Computed values

crystal  symmetry  system  functional  computed direct gap E_g,dir [eV]  expt.
hexagonal CdSe  -  -  DFT-HSE06  1.635  band gap = 1.74 eV (hexagonal)
ScAlN2  R-3m  +2% uniaxial strain along [11-20]  DFT (LDA)  2.419  -
YAlO3  P63/mmc  on the lattice of YScO3  DFT-PBEsol  2.846  -
rock-salt CaSe  Fm-3m  -  PBE+D3  3.171  smallest direct gap = 4.9 eV (at an unstated temperature)
tetragonal Ba2SnTiO6  P4mm  +4.5% shear strain between [001] and [100]  DFT (LDA)  2.949  -
hexagonal ordered W0.5Mo0.5Se2  P-6m2  -  HSE06@PBE  1.929  W0.5Mo0.5Se2 (alloy, P63/mmc): smallest direct gap = 1.56 eV (optical absorption at room temperature)
trigonal SnPtS2Se2  P3m1  +2.4% uniaxial strain along [1-100], other dimensions held  HSE06@PBE  1.744  -
Zn2SeTe  P3m1  -  PBE+D3+U  0.726  ZnSe0.5Te0.5 (alloy, F-43m): band gap = 2.12 eV
tetragonal Sr3Hf2ZrO9  P4/mmm  -1.5% biaxial strain in the (001) plane  SCAN  4.382  -
MgZn2S2Se  P3m1  -  GW (G0W0 from PBEsol)  2.562  -
monoclinic HfGeSi4N8  Pm  +1.5% uniaxial strain along [010]  HSE06@PBE  4.319  -
orthorhombic ordered Sc0.8Al0.2N  Immm  -  HSE03  1.655  -
orthorhombic ordered AlP0.5As0.5  Pmn2_1  +1.6% biaxial strain in the (001) plane, other dimensions held  SCAN  1.961  -
monoclinic Sc3Al2InN6  C2/m  +3% biaxial strain in the (001) plane  PBE0  2.687  -
BN  -  freestanding sheet  SCAN  5.301  -
WMo2S6  -  freestanding sheet  DFT-PBE  1.726  -
MoSSe  -  freestanding sheet, -2% biaxial strain in its plane  PBE0@PBE  3.179  -
Sn4SSe3  Pm  -  DFT (LDA)  0.705  Sn4SSe3 (alloy, Pnma): band gap = 0.99 eV (77 K)
Bi2Se2Te  -  freestanding sheet  HSE06@PBE  1.688  -
SnSSe  -  freestanding sheet, on the lattice of PtSSe  DFT-r2SCAN  1.734  -
cubic C  Fd-3m  -  PBE0@PBE  7.632  smallest direct gap = 7.4 eV (diamond, 300 K)
beta-Si3N4  -  +2% uniaxial strain along [1-100]  HSE06@PBE  5.994  unstrained Si3N4 (Fd-3m): band gap = 4.85 eV (powder, soft X-ray emission and absorption)
tetragonal AlNbO4  P-4m2  at 2 GPa  HSE06@PBE  4.266  -
rock-salt BaS  Fm-3m  -  GW (G0W0 from PBE)  3.740  smallest direct gap = 3.94 eV (NaCl type, single crystal, 2 K, direct gap at X point)
8H-SiC  P63mc  -0.75% biaxial strain in the (0001) plane  DFT-r2SCAN  3.278  unstrained SiC (cubic, F-43m): smallest direct gap = 6.0 eV (300 K)
tetragonal CsInCl4  P4_2/nmc  -  HSE06@PBE  5.242  -
SnSiC2  P63mc  -2.4% biaxial strain in the (0001) plane, other dimensions held  HSE06@PBE  3.087  -
BaSiCS  -  freestanding sheet, on the lattice of PbSiCS  DFT-HSE06  0.454  -
HfSiO4  R-3m  -0.75% biaxial strain in the (0001) plane  DFT-PBE  4.735  -
orthorhombic ordered Si0.5Ge0.5O2  Cmmm  -  GW (G0W0 from PBE)  5.023  -
GeC7  P-43m  -  GW (G0W0 from PBE)  3.538  -
Si2CO6  C2  -  GW (G0W0 from PBE)  9.394  -